First-principles data

[r2SCAN] hcp cadmium metal (P63/mmc, hexagonal): volume = 22.0 Å3/atom [observed: volume = 21.59 Å³/atom (diffraction)]
[LDA] elemental antimony (Sb) (P4/mmm, tetragonal): volume = 28.8 Å3/atom [observed: Sb (R-3m): volume = 30.21 Å³/atom (299 K, diffraction)]